Within HSE, tetragonal TiCdCu2S4 [#121] is found to have a calculated band gap of 1.76 eV.
Within MACE-MPA-0+D3(BJ) (machine-learned potential), tetragonal CdLiPO4 [#82] is found to have a mean atomic volume of 13.3 Å^3/atom. Experimentally, CdLiPO4 (Pna21) has a volume of 11.54 Å³/atom (diffraction).
Within LAK, monoclinic Ga2B2NAs3 [#8] is found to have a mean density of states in a window of roughly ±0.2 eV centred on EF of 0.073 states/eV per atom.
Within GLLB-SC, CaHgF4 [P4/nmm] (2 + 2 superlattice) (remark: doubtful) is found to have a hole conductivity effective mass (directional harmonic mean) of 1.459 m_0.
Within MACE-MPA-0 (machine-learned potential), NbRuIr [P63/mmc] is found to have a modulus of rigidity (Hill average) of 103.2 GPa, a VRH Young's modulus of 278.8 GPa, a c11 of 493.0 GPa, a c12 of 296.3 GPa, a c13 of 174.2 GPa and a c33 of 543.4 GPa.
Within r²SCAN, cubic Rh3Ti [#221] is found to have a lowest zone-centre optic mode frequency (negative when imaginary) of 168.7 cm^-1.
tetragonal Mg2KRbSb2 [#99] was studied in r²SCAN, where its mean atomic volume equals 33.2 Å^3/atom.
trigonal AlInCaF6 [#149] was studied in r²SCAN, where its mean atomic volume equals 16.9 Å^3/atom.
Within HSE, trigonal PbInScBr6 [#149] is found to have a calculated band gap of 3.70 eV.
BaNi3Li2 [P6/mmm] was studied in rev-vdW-DF2, where its mean density of states in a window of roughly ±0.2 eV centred on EF equals 0.454 states/eV per atom.
Sn4SiGe3 [Pmm2] (+2.25% shear strain between [001] and [100]) was studied in mBEEF, where its calculated band gap equals 0.00 eV.
Within MS-B86bl, cubic Ge6SiO8 [#216] is found to have a mean atomic volume of 16.9 Å^3/atom.